MoAlSb [I4mm] / r2SCAN meta-GGA / cell volume per atom 17 Å³/atom
Rb2HgTcCl6 [C2/m] / r2SCAN+rVV10 / cell volume per atom 36 Å³/atom
orthorhombic Sc4SbP2 [Cmcm] / r2SCAN meta-GGA / cell volume per atom 21 Å³/atom
rhombohedral Ta3NbTe8 [R-3m] / r2SCAN+rVV10 / cell volume per atom 28 Å³/atom
HfZr2Au4Sn4 [I-42m] / r2SCAN meta-GGA / cell volume per atom 24 Å³/atom
Pd6GaAs [P4/mmm] / r2SCAN meta-GGA / cell volume per atom 15 Å³/atom
orthorhombic BaPd3Al5 [Cmcm] / r2SCAN meta-GGA / cell volume per atom 19 Å³/atom
tetragonal Sc3NiPt2 [P4/mmm] / r2SCAN meta-GGA / cell volume per atom 17 Å³/atom
trigonal rubidium hexafluoroplumbate [P-3m1] / r2SCAN meta-GGA / cell volume per atom 17 Å³/atom
Tl5BiS4 [C2/m] / r2SCAN+rVV10 / cell volume per atom 28 Å³/atom
monoclinic Ni6IrZn3 [P21/m] / r2SCAN meta-GGA / cell volume per atom 12 Å³/atom
YIr2 [P63/mmc] / r2SCAN meta-GGA / cell volume per atom 18 Å³/atom; vs experiment: YIr2 (Fd-3m): volume = 17.58 Å³/atom (diffraction)
orthorhombic Eu5Cd2Sb5O [Cmcm] / r2SCAN+rVV10 / cell volume per atom 28 Å³/atom; vs experiment: volume = 29.04 Å³/atom (120 K, diffraction)
CaAg2GaS4 [I-42m] / r2SCAN meta-GGA / cell volume per atom 21 Å³/atom
Y2Ti4Cu3N3 [C2/c] / r2SCAN meta-GGA / cell volume per atom 14 Å³/atom
ZrTiO4 [I41/a] / r2SCAN meta-GGA / cell volume per atom 11 Å³/atom
orthorhombic BaLu2O4 [Cmcm] / r2SCAN meta-GGA / cell volume per atom 15 Å³/atom
monoclinic TaVCo2Ge2 [Pm] / r2SCAN meta-GGA / cell volume per atom 14 Å³/atom
Sc2GaC [P63/mmc] / r2SCAN meta-GGA / cell volume per atom 17 Å³/atom
CsUVO6 [P21/c] / r2SCAN meta-GGA / cell volume per atom 18 Å³/atom; vs experiment: volume = 17.31 Å³/atom (diffraction)
tetragonal Ca2Pt4Ga3Si [P-4m2] / r2SCAN meta-GGA / cell volume per atom 18 Å³/atom
tetragonal Sr2CuO2(CO3) [I4/m] / r2SCAN+U / cell volume per atom 13 Å³/atom
orthorhombic Ba2Sr2La2Cu6O13 [Fmm2] / r2SCAN+U / cell volume per atom 14 Å³/atom
tetragonal Zr4GaSb [P4/mcc] / r2SCAN meta-GGA / cell volume per atom 22 Å³/atom